PET-OMat-S (machine-learned potential) predicts that MgLa$_2$N$_2$ in I4/mmm has a formation enthalpy of -1.06 eV/atom.
HSE gives Rh2ZnPdBi8 in I4/mmm a formation enthalpy of -0.23 eV/atom.
r²SCAN gives Ag$_9$Cu in Pmmm a formation enthalpy of 0.04 eV/atom.
PET-OMat-S (machine-learned potential) predicts that CaIn$_2$Ga$_2$ in I4/mmm has a formation enthalpy of -0.27 eV/atom.
GGA-PBEsol gives CuSnBiTe$_3$ in P2$_1$/m a formation enthalpy of -0.14 eV/atom.
PET-OMAD-S (machine-learned potential) gives Pd5Zn2Si in Pbam a formation enthalpy of -0.63 eV/atom.
GGA-PBEsol predicts that Ru$_2$Ni$_6$SiGe$_3$ in Pm has a formation enthalpy of -0.39 eV/atom.
PET-OMAD-S (machine-learned potential) gives Zr$_4$Ru in I4/m a formation enthalpy of -0.27 eV/atom.
r2SCAN+D3(BJ) predicts that Mg$_6$S$_5$Se in C2/m (remark: doubtful: it includes the strain energy of another functional's geometry) has a formation enthalpy of -1.71 eV/atom.
GGA-PBEsol predicts that Sc$_4$AsTe$_3$ in I4/mmm has a formation enthalpy of -1.23 eV/atom.
HSE predicts that In2Al5P4Sb3 in Cm (remark: doubtful: it includes the strain energy of another functional's geometry) has a formation enthalpy of -0.40 eV/atom.
GGA-PBEsol gives LaAg$_4$Al$_2$ in I4/mmm a formation enthalpy of -0.29 eV/atom.
r2SCAN-L predicts that Hf$_5$NbFe$_4$ in P4/mmm (remark: doubtful: it includes the strain energy of another functional's geometry) has a formation enthalpy of -0.20 eV/atom.
DFT-LDA gives Pu$_2$Rh$_2$In in P4/mbm a formation enthalpy of -0.54 eV/atom.
r²SCAN gives MgIrP in P-62m a formation enthalpy of -0.71 eV/atom.
r²SCAN gives Mn$_3$Sn$_2$ in R-3m (remark: not the ground state; doubtful) a formation enthalpy of -0.04 eV/atom.
r2SCAN+SOC predicts that ScRh3 in Pm-3m has a formation enthalpy of -0.65 eV/atom. In experiments on it, the formation enthalpy is -207 kJ/mol (give or take 0.015, by direct synthesis calorimetry).
GGA-PBEsol gives YZrAs in I4/mmm a formation enthalpy of -1.09 eV/atom.
PET-MAD-S 1.6 (machine-learned potential) gives ZnIn$_2$SnSb$_4$ in I-42m a formation enthalpy of -0.17 eV/atom.
r2SCAN+SOC gives Pt$_2$Al in Pnma (remark: doubtful: it includes the strain energy of another functional's geometry) a formation enthalpy of -0.86 eV/atom. In the lab, Pt2Al (Pmma) shows a formation enthalpy of -264 kJ/mol (quoted from the de Boer 1988 and Pretorius 1991 compilations).
r²SCAN gives Hf$_3$Ga$_3$Al$_4$Tl$_2$ in F222 a formation enthalpy of -0.24 eV/atom.
r²SCAN predicts that InAlS$_2$ in Ima2 has a formation enthalpy of -0.96 eV/atom.
r²SCAN gives MgSi2O5 in Cmcm a formation enthalpy of -2.81 eV/atom.
HSE predicts that Cu4CaCdSi2Te8 in Amm2 has a formation enthalpy of -0.42 eV/atom.